When the (001) surface of rutile TiO2 (P42/mnm) (5.9 Å film) is calculated with r2SCAN meta-GGA, the valence band maximum below the vacuum level is 7.15 eV. In experiments on it, the ionisation energy is 7.36 eV (single crystal, (001) face, photoelectron spectroscopy).